Calculated properties

HSE06 hybrid DFT predicts that a (110)-oriented surface of Be₂SnSiP₄ (space group I4̄) (P-terminated, with BeSi beneath, from the bulk band edges) has a valence band maximum below the vacuum level of 5.93 eV.
HSE06 hybrid DFT predicts that a (101̄)-oriented surface of low-temperature monoclinic barium bismuth oxide (space group P2₁/c) (terminated by a half-occupied layer of O, with O beneath, from the bulk band edges) has a valence band maximum below the vacuum level of 4.80 eV.
r2SCAN meta-GGA gives a (100)-oriented surface of Ba₂Si (dibarium silicide) (space group Pnma) (Ba-terminated, with Ba beneath, from the bulk band edges) a valence band maximum below the vacuum level of 1.85 eV.
HSE06 hybrid DFT predicts that a (001)-oriented surface of C₈H₁₂MgN₂O₈ (space group P2₁/c) (terminated by a half-occupied layer of O, with H, 2 H, O, C, CHO, CH₂N, MgC₂O₂, CH₂N, CHO, C, O, 2 H, H, 2 O and H beneath, from the bulk band edges) has a valence band maximum below the vacuum level of 7.85 eV.
r2SCAN+rVV10 gives a (0001)-oriented surface of rhombohedral diantimony triselenide (Se-terminated, with Sb beneath, from the bulk band edges) a valence band maximum below the vacuum level of 5.12 eV. In experiments on Sb2Se3 (orthorhombic, Pbnm setting, Pnma), the ionisation energy is 5.13 eV ((100) face, XPS valence band edge and secondary electron cut-off).
r2SCAN meta-GGA gives a (010)-oriented surface of BiZrO₄ (space group P1̄) (terminated by a half-occupied layer of O, with a half-occupied layer of O and Bi beneath, from the bulk band edges) a valence band maximum below the vacuum level of 5.78 eV.
HSE06 hybrid DFT gives a (001)-oriented surface of ordered Hf₀.₈₇₅Ti₀.₁₂₅O₂ (space group P1̄) (terminated by 2 O, with 2 Hf, 2 O, 2 O, 2 Hf and 2 O beneath, from the bulk band edges) a valence band maximum below the vacuum level of 7.49 eV.
HSE06 hybrid DFT predicts that a (101)-oriented surface of Cu₂InGaS₄ (space group I4̄) (Cu-terminated, with S beneath, from the bulk band edges) has a valence band maximum below the vacuum level of 5.88 eV.
HSE06 hybrid DFT predicts that a (101̄1)-oriented surface of K₄Ru(NO₂)₆ (potassium hexanitroruthenate(II)) (space group R3̄) (O-terminated, with KO beneath, from the bulk band edges) has a valence band maximum below the vacuum level of 6.54 eV.
r2SCAN+U+rVV10 gives a (112̄0)-oriented surface of CsNiBr₃ (caesium nickel bromide) (space group P6₃/mmc) (Br-terminated, with CsNiBr beneath, from the bulk band edges) a valence band maximum below the vacuum level of 6.70 eV.
HSE06 hybrid DFT gives a (100)-oriented surface of BiGa₂S₄ (space group P4/nnc) (terminated by 2 S, with BiGa₂ beneath, from the bulk band edges) a valence band maximum below the vacuum level of 7.04 eV.
HSE06 hybrid DFT gives a (011̄)-oriented surface of Gd₂Si₂O₇ (gadolinium disilicate) (space group P1̄) (terminated by 3 O, with O beneath, from the bulk band edges) a valence band maximum below the vacuum level of 8.35 eV.